Calculated properties

Experiment gives unstrained Fe3Sn (P63/mmc) a saturation moment per atom of 1.7 μB (single crystal, 2 K, SQUID magnetometry). Calculations on hexagonal Fe3Sn (biaxially strained by -1.2% in the (0001) plane) with r2SCAN meta-GGA yield a magnetic moment per atom of 1.98 μ_B/atom.
Calculations on scheelite-type YAsO4 in I41/a with DFT-LDA yield a c13 of 109.9 GPa, a c33 of 252.0 GPa, a c44 of 76.78 GPa, a Poisson's ratio (Hill) of 0.297, a longitudinal wave velocity of the polycrystalline aggregate of 7.054 km/s and a v_t (polycrystal) of 3.792 km/s.